First-principles data

compound  symmetry  case  functional  remark  result  measured
VSSe  P6₃mc  atomically thin sheet, 4 layers  PBE+D3(BJ)  -  energy of cleavage 0.60 J m⁻²  -
Ge₃Si  P3m1  aluminum at the silicon position (Al_Si) (site 1 of 2), 1 in 8  PBEsol  doubtful: it includes the strain energy of another functional's geometry  ΔE_sub 0.28 eV  -
(100) Ga₂InPSb₂ surface  I4̄m2  8.5 Å film  PBEsol  -  surface formation energy 0.49 J m⁻²  -
Ca₄AsSbO  I4mm  -  SevenNet-0+D3(BJ) (machine-learned potential)  -  atomic volume 23.5 Å³ per atom  -
hafnium silicate (HfSiO₄)  I4₁md  -  PBEsol  -  formation energy from the elements -2.98 eV per atom  HfSiO4 (hafnon (zircon structure), I41/amd): formation enthalpy = -2050.6 kJ/mol (298 K, drop solution calorimetry)
NaNO2  Imm2  (110) surface, 6.1 Å film  r2SCAN  -  EA 2.96 eV  -
TiZrN₂  Pm  -  PBE  -  lattice parameter a 4.453 Å; unit-cell edge length b 4.452 Å; cell parameter along the c axis 7.035 Å  -
(112̄0) Cu₂La surface  P6/mmm  10.7 Å film  PBE+D4  -  near-Fermi-level density of states (DOS, window half-width ≈ 0.2 eV) 0.801 states/eV per atom  -
(101̄0) In₆As₃SbP₂ surface  P31m  12.9 Å film  PBEsol  -  EA 4.17 eV  -
BiSbSeTe₂  R3m  atomically thin sheet, 2 layers  revPBE+D3  doubtful  EA 4.67 eV  -
Zn₆SSe₅  P3m1  neutral zinc-site vacancy (V_Zn) (site 3 of 6), 48-atom cell  LDA  -  maximum local spin moment 0.003 Bohr magnetons  -
HfZrGe2O8  I-4m2  -  MACE-MPA-0+D3(BJ) (machine-learned potential)  -  B0 204 GPa  -
(0001) hexagonal gadolinium oxide surface  P3̄m1  6.0 Å film  PBE  -  E_vac − E_VBM 5.86 eV  -
LiSc2Pt  Fm-3m  (110) surface, 6.9 Å film  PBEsol  -  near-Fermi-level density of states (DOS, window half-width ≈ 0.2 eV) 1.202 states/eV per atom  -
ScAlN2  I41/amd  (001) surface, 8.4 Å film  PBEsol  -  EA 2.60 eV  -
GeSi3  R3m  (11-20) surface, 5.9 Å film, hydrogen-capped  HSE06@PBE  -  calculated Eg (direct) 2.150 eV  -
HfMoN2  P-6m2  (11-20) surface, 8.9 Å film  PBE  doubtful: it includes the strain energy of another functional's geometry  surface formation energy 1.36 J m⁻²  -
Sn₃HfSe₂S₆  -  atomically thin sheet  PBE  doubtful: the cell and its end members may not have kept one structure  E_mix (reference: Sn₂SeS₃ and Hf₂SeS₃ sheets of the same type) 33.34 meV/atom  -
cesium hexafluorosilicate (Cs₂SiF₆)  Fm3̄m  -  r2SCAN  -  formation energy from the elements -3.43 eV per atom  formation enthalpy = -2801 kJ/mol (298 K)
(110) half-Heusler PtTiGe surface  -  6.3 Å film  r2SCAN  -  surface formation energy 2.13 J m⁻²  -
Al₅GaAs₆  P3m1  indium at the gallium position (In_Ga), 1 in 4  PBEsol  -  lattice parameter a 4.023 Å; cell parameter along the c axis 19.83 Å; doped-site bond distance d_avg, averaged over the 4 nearest neighbours 2.583 Å; ΔV_atom/V_atom 0.827 %  -
CdO  Fm-3m  -  PBE  -  B0 126 GPa  bulk modulus = 148 GPa (halite, static compression)
(001) marcasite iron ditelluride surface  -  3.9 Å film  PBE  doubtful  WF 4.62 eV  -
HfGe2  Cmcm  (001) surface, 7.5 Å film  PBEsol  -  surface formation energy 1.36 J m⁻²  -
Ag3In4  Amm2  -  AM05  doubtful: it includes the strain energy of another functional's geometry  formation energy from the elements -0.01 eV per atom  -
Mo₅W₃N₈  Cm  neutral nitrogen-site vacancy (V_N) (site 6 of 6), 32-atom cell, from the pure elements  PET-OMAD-S (machine-learned potential)  -  formation energy E_f 2.19 eV  -
(110) chalcopyrite cadmium tin phosphide surface  -  6.3 Å film  PBEsol  -  surface formation energy 0.70 J m⁻²  -
LiAg₂Cl₂Br  P3m1  -  PET-OMat-S (machine-learned potential)  -  formation energy from the elements -0.94 eV per atom  -
rubidium dihydrogen phosphate (RbH₂PO₄)  P2₁/m  -  PBE  -  atomic volume 14.1 Å³ per atom  volume = 13.58 Å³/atom (diffraction)
(110) body-centered cubic niobium surface  -  7.0 Å film  EAM (force field)  -  surface formation energy 2.06 J m⁻²  Nb (Im-3m): mean surface energy = 2.21 J/m² (at melting point, in vacuum, zero creep)
Hf₂S₃Se  Cm  atomically thin sheet, 1 layer  r²SCAN+rVV10  -  directionally averaged hole effective mass (harmonic mean) 0.236 m_0  -
Co₄GeSi₃  R3  neutral antisite silicon on the germanium sublattice (Si_Ge), 32-atom cell, from the pure elements  LDA  doubtful: it includes the strain energy of another functional's geometry  formation energy E_f -0.83 eV  -